First-principles data

formula  space group  case  theory  remark  result  measured
ordered Sn$_{1.5}$GeSi$_{0.5}$N$_4$  Pm  -  PBE0@PBE  -  calculated smallest direct gap 3.067 eV  -
ordered In$_{0.75}$Ga$_{0.25}$P$_{0.25}$As$_{0.75}$  Pm  -  PBE  -  volume per atom 27.3 Å³/atom  -
Cd$_3$SeTe$_2$  I$\bar{4}$m2  -  PBEsol+D3  -  calculated smallest direct gap 0.579 eV  -
LaPt2GeGa  Pmm2  -  PBEsol  -  density of states within about 0.2 eV of the Fermi energy 0.549 states/eV per atom  -
rhombohedral Sb  R-3m  +2% biaxial strain in the (0001) plane, other dimensions held  PBE+SOC  doubtful  density of states within about 0.2 eV of the Fermi energy 0.073 states/eV per atom  -
romarchite (tin monoxide)  -  +3% biaxial strain parallel to (001), zero out-of-plane strain  PBE+D3(BJ)  -  average nearest-neighbor distance 2.275 angstrom; d$_{min}$(O–first shell) 2.275 angstrom; d$_{max}$ from O to its first coordination shell 2.275 angstrom  -
GaAlMg$_3$O$_6$  R3m  -  PBEsol  -  conduction-band effective mass 0.33 m₀  -
CaGa2Se4  I-4  -  HSE06@PBE  -  calculated smallest direct gap 3.152 eV  -
SnTi$_3$S$_8$  -  2D sheet  r2SCAN  doubtful: so small a gap may close between the k-points  calculated bandgap 0.06 eV  -
InAl3N4  P3m1  at 4 GPa  GW (G0W0@PBE)  -  calculated bandgap 2.66 eV  -
1T-SnSe2  P-3m1  +2% uniaxial strain along [1-100]  PBE+D3  -  calculated smallest direct gap 0.766 eV  unstrained SnSe2 (P-3m1): smallest direct gap = 1.62 eV (optical measurement)
sodium superoxide  P4$_2$/mnm  -  PW91  -  density of states within about 0.2 eV of the Fermi energy 1.727 states/eV per atom  -
Al$_2$CuIr  P4/mmm  (100)-plane biaxial strain: -3%  PET-OMat-S (machine-learned potential)  -  lowest ω$_{opt}$(Γ) (< 0 if imaginary) 113.7 cm^-1  -
Ge$_3$Si$_8$C  Cm  -4.5% uniaxial strain parallel to [100]  LDA+SOC  -  density of states within about 0.4 eV of the Fermi energy 0.094 states/eV per atom  -
GaInNAs  R3m  +2% uniaxial strain parallel to [0001]  PBEsol  -  density of states within about 0.2 eV of the Fermi energy 0.125 states/eV per atom  -
Pt7Rh  P4/mmm  -  MACE-MPA-0 (machine-learned potential)  -  formation energy per atom 0.03 eV per atom  -